Calculated properties

formula, symmetry, case, method, remark, calculated band gap [eV], experiment
NiO2F2, "P-1, no. 2", -2.4% uniaxial strain along [010], HISS, -, 2.65, -
InGa5Sb3As3, P3m1, -, r2SCAN meta-GGA, -, 0.00, -
Mg2AgAlSe4, "I-42m, no. 121", +0.8% biaxial strain in the (001) plane, BEEF-vdW, -, 1.77, -
Ag3SO4F, "P-43m, no. 215", -, HSE06 hybrid DFT, -, 2.64, -
CdZnS2, P3m1, -, HLE17, -, 2.32, -
ZrAuInSn, "Pmmm, no. 47", -, DFT (PBEsol), -, 0.00, -
Ga3AlSbAs3, Pmm2, -, HSE06 hybrid DFT, -, 1.17, -
Rb3LuBr6, R-3, -, HSE06 hybrid DFT, -, 5.58, -
KAlO2, "P-3m1, no. 164", -, HSE06 hybrid DFT, -, 6.32, -
CaMg2NSb, P4/mmm, -, DFT-LDA, doubtful: the gap is so narrow that the bands may be crossed or inverted, 0.07, -
SiH3Br, "Cmc21, no. 36", at 4 GPa, GW (G0W0 from PBE), -, 6.47, -
Ni2CuAl, I4/mmm, -0.5% biaxial strain in the (001) plane, HSE06 hybrid DFT, -, 0.00, -
Mg2GeSiSb4, "I-4, no. 82", -, HSE06 hybrid DFT, -, 1.09, -
LaAl2Sb, P4/mmm, -, HSE06 hybrid DFT, -, 0.00, -
InGaS2Se, "Cm, no. 8", +2.25% biaxial strain in the (001) plane, HSE06 hybrid DFT, -, 1.36, -
Be3Zn5S5Se3, "P3m1, no. 156", -, r2SCAN0, -, 3.90, -
KNaZn2P2, "P-3m1, no. 164", -, r2SCAN meta-GGA, -, 1.51, -
GeSi2, "Imma, no. 74", -1% uniaxial strain along [010], HSE06 hybrid DFT, -, 0.97, -
La2Zn3InAl4, "Amm2, no. 38", -, HSE06 hybrid DFT, -, 0.00, -
Ca2Pd2In, "Immm, no. 71", on the lattice of Ca2Pd2Ag, r2SCAN+rVV10, -, 0.00, -
LuOsSi3, I4mm, -, revTPSS, -, 0.00, -
TlInS2-II, "R-3m, no. 166", -, HSE06 hybrid DFT, -, 1.10, "TlInS2 (layered, C2/c): band gap = 2.28 eV (fundamental absorption edge)"
WHf3Se8, "P-6m2, no. 187", -, rVV10, -, 0.00, -
HfMn3P2, "I4mm, no. 107", on the lattice of HfTi3P2, AM05, -, 0.00, -